Calculated properties

| Crystal | Symmetry | Case | Method | Remark | Result | experiment |
|---|---|---|---|---|---|---|
| monoclinic CdZnHg₃SeTe₄ | Cm | (010)-plane biaxial strain: +2.4% | GGA-PBE | - | strain energy 7.625 meV/atom; average of the two in-plane principal stresses (tension taken as positive) 1.520 GPa | - |
| monoclinic Hg₃MgGe₂Se₈ | C2 | (001)-plane biaxial strain: +1.6% | r²SCAN | - | computed energy gap 0.76 eV | - |
| WTeSe | - | sheet | PET-OMAD-S (machine-learned potential) | without LO-TO splitting | highest optical phonon frequency at Γ 282 1/cm | - |
| rhombohedral AlInO₃ | R3m | lattice parameters set to GaAlO₃ values | HSE06 | - | computed energy gap 4.95 eV | - |
| MoVSeTe3 | P3m1 | - | r²SCAN | - | total magnetic moment per atom 0.17 Bohr magnetons per atom | - |
| B1 InN | - | - | LAK | - | cell volume per atom 13.0 A^3/atom | InN (P63mc): volume = 15.39 Å³/atom (diffraction) |
| monoclinic PtSnS₄ | P2/m | (100)-plane biaxial strain: -2% | PBE+D3(BJ) | - | cell length a 5.456 Å; lattice constant b 3.556 Å; unit-cell edge length c 6.126 Å; mass density 6.177 g/cm3; mean nearest-neighbor separation 2.414 Å; shortest bond length from Sn to its first coordination sphere 2.526 Å | - |
| rhombohedral SnMg₄SeTe₄ | R3m | - | r²SCAN | - | hole eff. mass (directional harmonic avg.) 0.580 m₀ | - |
| monoclinic NiFeIn₂O₆ | C2/c | - | PBE+U | - | maximum atom-resolved spin moment 4.190 μB | - |
| rhombohedral In₂TeSe | R3m | - | PBE+D3(BJ) | - | cell volume per atom 32.3 A^3/atom | - |
| tetragonal FeZnO₂ | P4/mmm | lattice parameters set to CdFeO₂ values | LDA | - | average DOS within approximately ±0.2 eV of the Fermi level 0.595 states/eV per atom; Fermi-surface average of vF 3.473 10⁵ m/s; spin polarisation of the electronic states near the Fermi level -58.07 %; maximum atom-resolved spin moment 2.717 μB | - |
| tetragonal AlGa₂N₃ | I-4m2 | - | GGA-PBEsol | - | cell length a 3.155 Å; unit-cell edge length c 13.34 Å; mass density 5.215 g/cm3; mean nearest-neighbor separation 1.921 Å; shortest bond length from N to its first coordination sphere 1.898 Å; longest N bond length in the first coordination shell 1.949 Å | - |
| trigonal NiCoWSi₆ | P3m1 | - | GGA-PBEsol | - | mass density 6.336 g/cm3; mean nearest-neighbor separation 2.306 Å; cell length a 3.695 Å; unit-cell edge length c 10.42 Å; average of the 8 shortest interatomic distances from the W site 2.574 Å | - |
| hexagonal AlInSc₂O₆ | P-6m2 | - | r²SCAN | - | formation energy per atom -3.13 eV atom⁻¹ | - |
| orthorhombic Pd₂PbO₃ | Cmmm | external pressure of 4 GPa | r²SCAN | - | cell length a 4.057 Å; lattice constant b 12.31 Å; unit-cell edge length c 3.381 Å; mass density 9.206 g/cm3; mean nearest-neighbor separation 2.123 Å; shortest bond length from Pb to its first coordination sphere 2.641 Å | - |
| cubic ZrO₂ | - | - | HSE06 | - | computed Eg (direct) 5.491 eV | ZrO2 (monoclinic, P21/c): smallest direct gap = 5.3 eV (electron energy loss spectroscopy) |
| rhombohedral AsGaSe₂Te | R3m | - | PET-MAD-S 1.6 (machine-learned potential) | doubtful: it includes the strain energy of another functional's geometry | formation energy per atom -0.18 eV atom⁻¹ | - |
| tetragonal AlCuCoW | P4mm | uniaxial strain ∥ [100]: +2%, transverse dimensions constant | r²SCAN | - | mean nearest-neighbor separation 2.479 Å; shortest bond length from Cu to its first coordination sphere 2.490 Å; longest Cu bond length in the first coordination shell 2.853 Å | - |
| tetragonal Al₄CuRu | P4/mmm | - | PET-OMAD-S (machine-learned potential) | - | Voigt–Reuss–Hill shear modulus 56.49 GPa; Hill-averaged Young's modulus 144.7 GPa; second-order elastic constant C11 201.6 GPa; second-order elastic constant C12 39.22 GPa; second-order elastic constant C13 66.34 GPa; second-order elastic constant C33 253.8 GPa | - |
| hexagonal AlMn₄ScO₇ | P6₃/mmc | - | r²SCAN | - | maximum atom-resolved spin moment 4.450 μB | - |
| trigonal Sn₃S₅Se | P3m1 | - | PBE+D3(BJ) | - | cell volume per atom 23.0 A^3/atom | - |
| monoclinic GaCdS₂Cl | P2/m | - | LDA | - | hole eff. mass (directional harmonic avg.) 0.671 m₀ | - |
| trigonal SnGe₃ | P3m1 | (11-20)-plane biaxial strain: +1.5% | SevenNet-l3i5 (machine-learned potential) | - | strain energy 3.012 meV/atom; average of the two in-plane principal stresses (tension taken as positive) 1.203 GPa | - |
| MnS2 | Pnnm | +4.5% biaxial strain in the (001) plane | GGA-PBE | - | cell length a 4.891 Å; lattice constant b 5.813 Å; unit-cell edge length c 3.217 Å; mass density 4.322 g/cm3; mean nearest-neighbor separation 2.301 Å; shortest bond length from S to its first coordination sphere 2.301 Å | unstrained MnS2 (hauerite, Pa-3): density = 3.46 g/cm³ (from specific gravity) |
| orthorhombic VCrO₄ | Cmcm | -1% uniaxial deformation along [001] | HSE06 | - | total magnetic moment per atom 0.50 Bohr magnetons per atom | - |
| gamma-Si₃N₄ | Fd-3m | +1.6% equibiaxial strain in (110), other strain components zero | GGA-PBEsol | doubtful | hole eff. mass (directional harmonic avg.) 0.770 m₀ | - |
| trigonal Al₃P₂As | P3m1 | uniaxial strain ∥ [1-100]: +1.5%, transverse dimensions constant | PBE0@PBE | - | computed energy gap 2.84 eV | - |
| rhombohedral InGaAsSb | R3m | - | GGA-PBEsol | - | softest optical mode frequency at q = 0 (negative if unstable) 41.77 1/cm | - |
| ZnO | - | - | GGA-PBEsol | - | computed Eg (direct) 0.681 eV | band gap = 3.2 eV (bulk) |
| K2Co2Ta4O13 | C2/m | - | r²SCAN | - | computed k-mesh bandgap (can be wider than the actual bandgap, values under 0.1 eV given as 0) 1.59 eV | - |
| trigonal Te | P3₁21 | (0001)-plane biaxial strain: -0.75% | PBEsol+D3 | - | computed energy gap 0.00 eV | unstrained Te (P3121): band gap = 0.34 eV (direct) |
| h-BN | P6₃/mmc | - | LDA | - | cell volume per atom 8.7 A^3/atom | volume = 9.04 Å³/atom (diffraction) |